First-principles data

formula	symmetry	case	theory	remark	result	measured
Ta$_{5}$Hg intermetallic	P4/mmm	-	MS-PBEl	-	ΔH$_{f}$ 0.2 eV per atom	-
Ga2AlInN3As	Pm	-	hybrid DFT (HSE06)	doubtful: it includes the strain energy of another functional's geometry	ΔH$_{f}$ -0.4 eV per atom	-
AlB2-type VB2	P6/mmm	-	DFT-PBEsol	-	ΔH$_{f}$ -0.8 eV per atom	formation enthalpy -203.67 kJ/mol (298 K)
LaInSe2	P21	-	DFT (r2SCAN)	-	average volume per atom 28 Å³/atom	-
t-hafnium dioxide	-	-3.6% (001) biaxial strain	DFT (r2SCAN)	-	average volume per atom 10 Å³/atom	unstrained HfO2 (P21/c): volume 11.53 Å³/atom (diffraction)
La$_{2}$YF$_{3}$At$_{6}$	Cm	-	rVV10	-	average volume per atom 32 Å³/atom	-
AlNiCu intermetallic	P4mm	-	AM05	doubtful: it includes the strain energy of another functional's geometry	ΔH$_{f}$ -0.2 eV per atom	-
Ti$_{4}$AuC$_{2}$S	P$\bar{6}$m2	using the V$_{4}$AuC$_{2}$S cell parameters	DFT (r2SCAN)	-	near-Fermi-level density of states (DOS, window half-width ≈ 0.2 eV) 0.598 states/eV per atom	-
NaLaTe$_{2}$ (sodium lanthanum telluride)	R$\bar{3}$m	-	DFT (LDA)	doubtful: it includes the strain energy of another functional's geometry	ΔH$_{f}$ -1.3 eV per atom	-
YNbO4	I41/amd	+3% shear strain between [100] and [001]	r2SCAN+D3(BJ)-ATM	-	average high-frequency dielectric constant 3.770; n$_{∞}$ (orientational average) 1.942	-
Na2SbO3F	I4mm	-	DFT-PBEsol	-	elastic stiffness constant C$_{13}$ 52.07 GPa; elastic stiffness constant C$_{33}$ 119.2 GPa; elastic stiffness constant C$_{44}$ 28.23 GPa; Poisson's ratio (Voigt–Reuss–Hill average) 0.290; polycrystalline longitudinal sound velocity 5.897 km/s; transverse sound velocity v$_{t}$ of the polycrystalline aggregate 3.207 km/s	-
La$_{2}$Ag$_{2}$O$_{5}$ (lanthanum silver oxide)	C2/m	P = 8 GPa	DFT (r2SCAN)	-	calculated VBM–CBM gap 0.0 eV	-